Crystal & Space group & System & measured & Functional & Calculated energy gap [eV] \\
\hline
cubic RaTiO$_3$ & Pm-3m & - & - & LDA & 1.6 \\
orthorhombic Sc$_2$AlN$_3$ & Immm & uniaxial strain ∥ [010]: +2.4% & - & DD-RSH-CAM & 1.8 \\
hexagonal ordered Ta$_{0.5}$Nb$_{0.5}$N & P-6 & in the unit cell of TaWN$_2$ & - & GGA-PBEsol & 0.0 \\
trigonal Al$_3$NP$_2$ & P3m1 & (0001) biaxial strain, ε = -2% & - & B3PW91 & 1.2 \\
trigonal In$_6$N$_4$PAs & P3m1 & - & - & PBEsol+D3 & 0.0 \\
GeC & R-3m & -1.5% biaxial strain in the (0001) plane & - & HSE12s & 0.9 \\
triclinic NaS & P-1 & in the unit cell of NaSe & - & r²SCAN0 & 3.7 \\
Br4 Li1 Na1 Sr1 & #8 & at 2 gigapascals & - & TASK & 6.8 \\
As1 Hf4 N2 S1 & #187 & same cell size and shape as Hf4AuN2S & - & r²SCAN+SOC & 0.0 \\
monoclinic Rb$_5$AgC$_2$O$_6$F$_2$ & Pm & - & - & HISS+SOC & 4.8 \\
hexagonal RbAgS & P6$_3$/mmc & - & - & evGW@r²SCAN & 1.4 \\
monoclinic Cd$_2$MgHg$_2$ZnS$_6$ & Cm & (001) biaxial strain, ε = -1% & - & HSE & 1.8 \\
MgTe & F-43m & +2.4% uniaxial strain along [001] & unstrained MgTe (F-43m): band gap 3.6 eV & GGA-PBEsol & 2.3 \\
rutile-type ZrO$_2$ & P4$_2$/mnm & at a pressure of 4 GPa & ZrO2 (phase not stated): band gap 5.8 eV (gate oxide) & HSEsol & 5.3 \\
zinc-blende MgSe & F-43m & -1.2% biaxial strain in the (001) plane & unstrained MgSe (zincblende, F-43m): band gap 4.0 eV & HSE12 & 4.0 \\
tetragonal CsCl$_2$ & I4/mmm & uniaxial ε_[100] = -1.5%, ε$_⊥$ = 0 & - & TASK & 2.9 \\
trigonal HgB$_2$C$_8$N$_8$ & P-3m1 & - & - & SG4 & 4.5 \\
t-HfO$_2$ & - & - & HfO2 (monoclinic, P21/c): band gap 6.0 eV (approximate) & HISS & 7.1 \\
orthorhombic Cu$_2$CdSiS$_2$Te$_2$ & Fmm2 & at a pressure of 2 GPa & - & SG4 & 0.4 \\
orthorhombic ZrPd$_2$ & Fddd & - & - & HSE12 & 0.0 \\
tetragonal CaInN & P4/nmm & - & - & HSE & 0.0 \\
Cu2CdTiS4 & I-42m & -1.5% uniaxial strain along [100], other dimensions held & - & LDA & 0.6 \\
trigonal Zr$_2$TiVN$_4$ & P3m1 & - & - & GGA-PBEsol & 0.0 \\
orthorhombic MoCoRh$_5$Pb & Pmmm & in the unit cell of MoCoRh$_5$Ga & - & HSE & 0.0 \\